| crystal | space group | system | theory | remark | result | measured |
|---|---|---|---|---|---|---|
| In₂AlPAs₂ | P3̄m1 | - | r²SCAN | - | unit-cell edge length a 3.870 Å; cell length c 9.549 Å | - |
| Ti₃GeO₈ | P4̄m2 | neutral oxygen monovacancy (site 2 of 4), 48 atoms per supercell | HSE | - | calculated max. energy gap near EF 2.999 eV; calculated E_gap (HOMO-LUMO) 0.416 eV; highest spin moment of any atom 0.001 Bohr magnetons | - |
| Rb₂MgFeH₆ | P3̄m1 | - | SG4 | - | calculated electronic band gap 1.45 eV | - |
| ZrRuFeSn | P4̄3m | - | HSE | - | atomic volume 15.7 Å3/atom | - |
| Ir₃Co | R3̄m | (112̄0) surface plane, thickness t = 8.0 Å | GGA-PBEsol | - | density of states N(E) averaged over approximately EF ± 0.2 eV 1.352 states/eV per atom; spin polarization around the Fermi energy -10.75 %; highest spin moment of any atom 1.833 Bohr magnetons | - |
| Gd₅Se₂O₁₀Br₃ | C2/m | indium on the selenium site, 1 of 4 replaced | HISS | doubtful | calculated max. energy gap near EF 2.882 eV | - |
| ε-Au₃In | - | (001) surface plane, thickness t = 20.5 Å | r²SCAN | - | mean distance to the closest neighbouring atom 2.885 Å; film thickness measured between the outermost atomic centers 18.71 Å; closest atom–atom distance 2.831 Å | - |
| Nb2MoSe2Te4 | P3m1 | - | rVV10 | - | density of states N(E) averaged over approximately EF ± 0.4 eV 0.659 states/eV per atom | - |
| Co2Sn3 | P63/mmc | (0001) surface, 12.6 Å film | r²SCAN | - | mean distance to the closest neighbouring atom 2.531 Å; film thickness measured between the outermost atomic centers 10.66 Å; closest atom–atom distance 2.435 Å | - |
| tetragonal GeO₂ | - | selenium on the germanium site, 1 of 16 replaced | HSE | doubtful: it includes the strain energy of another functional's geometry | substitutional energy 5.53 eV | - |
| Sc₄Pd₂Al | R3̄m | (0001) surface plane, thickness t = 22.0 Å | r2SCAN+rVV10 | - | electron work function 2.81 eV | - |
| NbPt3Ni8 | P3m1 | neutral Ni vacancy (site 1 of 4), 36-atom cell, from the pure elements | GGA-PBEsol | - | energy of formation 1.14 eV | - |
| Hf₇TaC₆N₂ | Cm | neutral hafnium monovacancy (site 7 of 7), 48 atoms per supercell | r2SCAN-L | - | density of states N(E) averaged over approximately EF ± 0.4 eV 0.169 states/eV per atom | - |
| Cd5ZnO6 | C2/m | (010) surface, 9.8 Å film | r2SCAN+D3(BJ)-ATM | - | surface energy γ 1.52 J/m² | - |
| Ta3Ru | Fm-3m | neutral Ta vacancy (next to 4 Ru and 4 Ta), 32-atom cell | r²SCAN | - | mean radial displacement of the defect's first coordination shell (positive outward) -0.062 Å; maximum host-atom displacement 0.187 Å | - |
| AmP | Fm3̄m | - | GGA-PBEsol | - | unit-cell edge length a 5.632 Å | a = 5.711 Å |
| CsSnGaF₆ | P1 | neutral hydrogen interstitial defect, 27 atoms per supercell | HSE | - | calculated max. energy gap near EF 2.120 eV; calculated E_gap (HOMO-LUMO) 1.923 eV; total magnetic moment per cell 1 Bohr magnetons; highest spin moment of any atom 0.224 Bohr magnetons | - |
| VPd₃ | P6₃/mmc | (0001) surface plane, thickness t = 6.6 Å | r²SCAN | - | surface energy γ 1.64 J/m² | - |
| HfZr₂N | R3̄m | - | r²SCAN | - | density of states N(E) averaged over approximately EF ± 0.4 eV 0.871 states/eV per atom | - |
| BaSrPtGe | R3m | Al substituting for Ge, 1 in 7 | PBEsol+SOC | - | substitutional energy 0.44 eV | - |
| Ga₄AlAsSb₄ | Cm | (010) surface plane, thickness t = 6.4 Å | PET-OMat-S+D3(BJ) (machine-learned potential) | - | surface energy γ 0.71 J/m² | - |
| RbAg3Te2 | C2/m | (110) surface, 4.3 Å film | GGA-PBEsol | - | surface energy γ 0.35 J/m² | - |
| Ca₂IrRhZn₄ | Amm2 | - | PET-OMat-S (machine-learned potential) | - | ΔHf -0.39 eV atom⁻¹ | - |
| Ru₃GeSi₂ | P4/mmm | (110) surface plane, thickness t = 8.3 Å | r2SCAN+rVV10 | doubtful: it includes the strain energy of another functional's geometry | surface energy γ 1.85 J/m² | - |
| MgZnW₂N₄ | Imm2 | - | PET-OMAD-S (machine-learned potential) | - | polycrystalline transverse sound velocity 3.706 km/s; elastic-constant Debye temperature TD 574.4 K | - |
| KTlCl₂ | R3m | (112̄0) surface plane, thickness t = 6.5 Å | HSE | - | VBM depth below vacuum 6.29 eV | - |
| ZnGa₂SnN₄ | Pmm2 | lead on the tin site, 1 of 4 replaced | r2SCAN+rVV10 | doubtful: it includes the strain energy of another functional's geometry | substitutional energy 1.97 eV | - |
| Ni6SnTe2 | I4mm | (100) surface, 5.6 Å film | r²SCAN | - | density of states N(E) averaged over approximately EF ± 0.2 eV 0.811 states/eV per atom | - |
| CoAlGe | P4/nmm | (100) surface plane, thickness t = 9.7 Å | SOGGA | doubtful: it includes the strain energy of another functional's geometry | surface energy γ 1.72 J/m² | - |
| Ca2AsI | R-3m | (11-20) surface, 4.3 Å film | HISS+SOC | - | VBM depth below vacuum 4.50 eV | - |
| Re₂SSeTe₂ | P1̄ | nanosheet, 1-layer | rVV10 | - | mh* (harmonic average over directions) 1.329 m0 | - |
| GaGeO₃ | P3̄1m | aluminum on the gallium site, 1 of 6 replaced | r²SCAN | - | substitutional energy -3.25 eV | - |